Computed values

* SrPdTl in #189: DFT-HSE06 Hill shear modulus 21.32 GPa, Young's modulus E in the Hill approximation 55.93 GPa, elastic modulus C11 73.33 GPa, elastic modulus C12 37.42 GPa, elastic modulus C13 39.46 GPa, elastic modulus C33 66.95 GPa
* C14H10N4 in P-1: r2SCAN+D4 (remark: doubtful) reciprocal of the direction-averaged inverse hole effective mass 2.611 m₀
* Nb4Ag in #87: rev-vdW-DF2 mean density of states in a window of roughly ±0.2 eV centred on EF 0.923 states/eV per atom
* Mn3FePd4 in P2/m: DFT-r2SCAN mean density of states in a window of roughly ±0.2 eV centred on EF 0.481 states/eV per atom, electron spin polarization in an energy window around EF -51.63 %, maximum spin magnetic moment on a single atom 4.056 μB
* C5H4Br2OS2 in #15, at 2 GPa: DSH calculated band gap 4.21 eV
* MoPt3 in #221: rSCAN magnetic moment 0.53 Bohr magnetons per atom
* GaAl2B2Sb5 in #160, R3m order with 30% unlike pairs: DFT-r2SCAN calculated band gap 0.00 eV
* Pd3InSn2 in #194: PET-OMAD-S (machine-learned potential) bulk modulus K 111 GPa
* LaIrAs in #109, -1.5% uniaxial strain along [100]: DFT-r2SCAN total energy per atom referenced to zero strain 1.149 meV per atom, axial stress under uniaxial loading (tensile positive) -1.202 GPa
* C26H18Se2 in #2, at 2 GPa: r2SCAN+rVV10 calculated minimum vertical band gap 2.001 eV
* NbVI6 in #162, +1.5% uniaxial strain along [11-20], other dimensions held: r2SCAN+D3(BJ) mean nearest-neighbour distance 2.802 Å, minimum first-shell distance around Nb 2.799 Å, maximum first-shell Nb–neighbour separation r_max 2.802 Å
* AgH2PO4 in #43: DFT-r2SCAN (remark: doubtful) reciprocal of the direction-averaged inverse hole effective mass 4.415 m₀
* Na2SeS in #186, -1.6% biaxial strain in the (10-10) plane: DFT (LDA) total energy per atom referenced to zero strain 2.286 meV per atom, mean in-plane stress (negative in compression) -0.878 GPa
* Ti3CrCN in Amm2: vdW-DF2 magnetic moment 0.05 Bohr magnetons per atom
* SnGe3Se2Te2 in #6: rev-vdW-DF2 minimum first-shell distance around Ge 2.581 Å, maximum first-shell Ge–neighbour separation r_max 3.295 Å
* BaYCo2O5 in P4/mmm, spins ferromagnetic: DFT-r2SCAN unit-cell parameter a 3.889 Å, cell length c 7.347 Å, theoretical density 6.339 g/cm^3, mean nearest-neighbour distance 2.079 Å; vs experimental value: BaYCo2O5 (P4/mmm): a = 3.891, c = 7.499 Å (diffraction)
* Mg2Al in #63: DFT-PBEsol ΔHf 0.03 eV per atom
* AuCu2Al3 in #123: SevenNet-0 (machine-learned potential) (remark: without LO-TO splitting) top zone-centre optical mode 359 cm-1
* Sc2SnO in P63/mmc: MACE-MPA-0 (machine-learned potential) ΔHf -1.79 eV per atom
* BaCaNH in P63mc: DFT-PBEsol reciprocal of the direction-averaged inverse hole effective mass 1.788 m₀
* PdAgCuSe4 in #74: DFT-r2SCAN mean density of states in a window of roughly ±0.4 eV centred on EF 0.526 states/eV per atom
* Cs3TaSe4 in I-42m: DD-RSH-CAM calculated band gap 4.43 eV
* CaAl2Te4 in #97, +3% biaxial strain in the (110) plane, other dimensions held: DFT-r2SCAN calculated minimum vertical band gap 1.829 eV
* CdPb4Se2Te3 in #12, at 1.5 GPa: PET-OMat-S (machine-learned potential) cell volume per atom 30.9 Å³/atom